First-principles data

PET-OMat-S (machine-learned potential) predicts that tetragonal Pt12SiGe3 (space group P-42m, #111) has a volume per atom of 15.5 Å³/atom.

PBEsol predicts that Ba2Ca3Ag2 (space group C2/m) has a volume per atom of 36.2 Å³/atom.

r2SCAN gives orthorhombic TaNbV2Ni12 (space group Fmm2, #42) a volume per atom of 11.5 Å³/atom.

r²SCAN+D3(BJ)-ATM predicts that monoclinic LaPdAuSn2 (space group P2_1/m, #11) has a volume per atom of 23.2 Å³/atom.

r2SCAN predicts that triclinic BiSb3Ge2O10 (space group P1, #1) has a volume per atom of 14.6 Å³/atom.

PBEsol predicts that orthorhombic perovskite NaFeF3 has a volume per atom of 12.0 Å³/atom. When NaFeF3 (Cmcm) is measured, the volume is 11.95 Å³/atom (300 K, diffraction).

r²SCAN+rVV10+SOC gives Au8In (space group I4/mmm) a volume per atom of 17.4 Å³/atom.

PET-OMat-S (machine-learned potential) predicts that monoclinic Sr4FeCo3N8 (space group Cm, #8) has a volume per atom of 14.1 Å³/atom.

r2SCAN predicts that rhombohedral Sc4Pt2AuAg (space group R-3m, #166) has a volume per atom of 18.6 Å³/atom.

PBEsol predicts that CoCu5Pd3 (space group Imm2) has a volume per atom of 12.5 Å³/atom.

r2SCAN predicts that tetragonal V8N (space group P4_2/mnm, #136) has a volume per atom of 12.4 Å³/atom.

vdW-DF-C09 gives monoclinic CsLiCdO2 (space group C2/m, #12) a volume per atom of 17.1 Å³/atom.

PBEsol gives cubic BaSrCd4 (space group F-43m, #216) a volume per atom of 27.6 Å³/atom.

PET-OMat-S (machine-learned potential) predicts that trigonal CoCu2Al3 (space group P3m1, #156) has a volume per atom of 13.4 Å³/atom.

HSE06 predicts that orthorhombic AgAl3AsPTe2 (space group I2_12_12_1, #24) has a volume per atom of 25.9 Å³/atom.

r2SCAN predicts that monoclinic YWAs3 (space group P2_1/m, #11) has a volume per atom of 30.1 Å³/atom.

r2SCAN gives ZnCPN (space group Fdd2) a volume per atom of 18.0 Å³/atom.

PBEsol predicts that monoclinic PtPdV6Si4 (space group Pm, #6) has a volume per atom of 13.2 Å³/atom.

r2SCAN gives orthorhombic Y8Bi2TeS5 (space group Immm, #71) a volume per atom of 24.9 Å³/atom.

EAM (force field) predicts that FeAg6Cu2 (space group Fmmm) has a volume per atom of 15.7 Å³/atom.

PBEsol predicts that hexagonal Ta4GaAlC2 (space group P-6m2, #187) has a volume per atom of 14.0 Å³/atom.

HSE06 predicts that rhombohedral MgHg2ZnTe4 (space group R3m, #160) has a volume per atom of 33.4 Å³/atom.

PBEsol gives tetragonal AgCuSb (space group I4/mmm, #139) a volume per atom of 18.2 Å³/atom.

PBEsol predicts that rhombohedral CoNi3 (space group R-3m, #166) has a volume per atom of 10.4 Å³/atom.